{"formula": "Cd₂ZnTe₃", "sg": "I4̄m2, No. 119", "case": "under 4 GPa", "xc": "BLYP", "theoretical lowest direct bandgap [eV]": 0.738}
{"formula": "GeSi₂N₄", "sg": "P2₁/m, No. 11", "case": "uniaxially strained by +2% along [010], zero transverse strain", "xc": "HSE06@PBE", "theoretical lowest direct bandgap [eV]": 5.202}
{"formula": "ordered In₀.₅Ga₀.₅N", "sg": "P3m1, No. 156", "case": "under biaxial strain of +1% in the (0001) plane", "xc": "GGA-PBE", "theoretical lowest direct bandgap [eV]": 0.196, "measured": "In0.5Ga0.5N (alloy, wurtzite, P63mc): band gap 1.75 eV (film, 295 K, optical absorption)"}
{"formula": "Li₂LuCl₅", "sg": "I4/m, No. 87", "case": "at the lattice parameters of Li₂BiCl₅", "xc": "HSE06@PBE", "theoretical lowest direct bandgap [eV]": 6.544}
{"formula": "ScGaB2N4", "sg": "P-42m", "case": "+1.6% uniaxial strain along [110], other dimensions held", "xc": "SCAN", "theoretical lowest direct bandgap [eV]": 2.984}
{"formula": "low cristobalite (SiO₂)", "case": "sheared by +3.38% between the [110] and [001] axes", "xc": "GGA-PBEsol", "theoretical lowest direct bandgap [eV]": 5.506, "measured": "unstrained SiO2 (P42/mnm): optical gap 8.75 eV (single crystal, 290 K, optical absorption threshold)"}
{"formula": "In3B4N7", "sg": "Cm", "case": "at 2 GPa", "xc": "DFT-LDA", "theoretical lowest direct bandgap [eV]": 2.288}
{"formula": "AgNbO₃", "sg": "Fd3̄m, No. 227", "xc": "HSE", "theoretical lowest direct bandgap [eV]": 3.141, "measured": "AgNbO3 (Pbcm): band gap 2.8 eV (polycrystal, UV-vis absorption)"}
{"formula": "Ga2Al4AsPSb4", "sg": "P3m1", "xc": "GGA-PBE", "remark": "doubtful: the gap is so narrow that the bands may be crossed or inverted", "theoretical lowest direct bandgap [eV]": 0.085}
{"formula": "Pb₃SSe₂", "sg": "P3̄m1, No. 164", "xc": "TASK", "theoretical lowest direct bandgap [eV]": 1.219}
{"formula": "Al₃P₂As", "sg": "Imm2, No. 44", "case": "uniaxial [001] strain of +1%", "xc": "HSE06@PBE", "theoretical lowest direct bandgap [eV]": 2.279}
{"formula": "Ga₂AlN₃", "sg": "P3m1, No. 156", "xc": "GLLB-SC", "theoretical lowest direct bandgap [eV]": 3.570, "measured": "Ga2AlN3 (alloy, P63mc): band gap 4.09 eV (film, photoluminescence peak)"}
{"formula": "Hf₂TiS₃Se₃", "case": "2D slab, both in-plane lattice constants changed by +3%", "xc": "HSE", "theoretical lowest direct bandgap [eV]": 1.699}
{"formula": "Rb₂Cd₂Cl₃I₃", "sg": "P4̄m2, No. 115", "case": "at the lattice parameters of Cs₂Cd₂Cl₃I₃", "xc": "HSE", "theoretical lowest direct bandgap [eV]": 1.841}
{"formula": "AlBNP", "sg": "P6̄m2, No. 187", "case": "uniaxial [112̄0] strain of +1%", "xc": "PBE0@PBE", "theoretical lowest direct bandgap [eV]": 1.348}
{"formula": "Ga₃Al₃NAs₅", "sg": "Pmm2, No. 25", "case": "under biaxial strain of +1.6% in the (001) plane", "xc": "HSE06@PBE", "theoretical lowest direct bandgap [eV]": 1.278}